DFT results

Q: What does r2SCAN+D3(BJ)-ATM give for a two-dimensional (2D) nanosheet of monoclinic VZrHfS$_{6}$ in Cm (2-layer stack)?
A: The maximum local spin moment is 1.084 μ_B.

In experiments on FeVO4 (P-1), the ordered moment is 4.51 μB (for Fe, the largest of three sites, along the ellipse's major axis, at 2 K, by neutron diffraction).
Q: What does AM05 give for FeVO4 in Imma?
A: The maximum local spin moment is 3.766 μ_B.

Experimentally, NiMoO4 (C2/m) has an ordered moment of 1.45 μB (for Ni, 1.5 K, neutron powder diffraction).
Task: estimate the r2SCAN+rVV10 result for NiMoO4 in Cmcm.
Answer: maximum local spin moment 1.691 μ_B

Task: estimate the LDA result for a (001) slab of PtCo$_{2}$ (approx. thickness 11 Å, Rh instead of the outermost Co).
Answer: maximum local spin moment 1.661 μ_B

Task: estimate the LAK result for trigonal FeCaTeO$_{6}$ in P312.
Answer: maximum local spin moment 1.872 μ_B

Q: What does LDA give for monoclinic H$_{4}$CoO$_{2}$Br$_{2}$ in C2/m?
A: The maximum local spin moment is 2.509 μ_B.

Task: estimate the r2SCAN result for the (11-20) surface of ZnReF6 in R-3 (5.2 Å film).
Answer: maximum local spin moment 1.628 μ_B

Task: estimate the PBEsol+SOC result for As replacing O in rutile tin(IV) oxide (substitution level 1/16).
Answer: maximum local spin moment 0.346 μ_B and maximum absolute local orbital moment 0.006 μ_B

Task: estimate the r2SCAN result for Mn replacing Sc in orthorhombic Fe$_{2}$ScCP in Cmcm (substitution level 1/6) (remark: doubtful).
Answer: maximum local spin moment 3.883 μ_B

Q: What does PBEsol give for the (100) face of tetragonal NiRb$_{2}$Cl$_{5}$ in I4mm (17.6 Å thin film)?
A: The maximum local spin moment is 0.656 μ_B.

Q: What does HISS give for the (100) face of orthorhombic NiY$_{2}$BaO$_{5}$ in Immm (5.6 Å thin film) (remark: not the ground state)?
A: The maximum local spin moment is 1.734 μ_B.

Q: What does HSE06 give for the (0001) face of hexagonal Co$_{3}$La$_{3}$Sb in P6$_{3}$/m (6.4 Å thin film)?
A: The maximum local spin moment is 1.173 μ_B.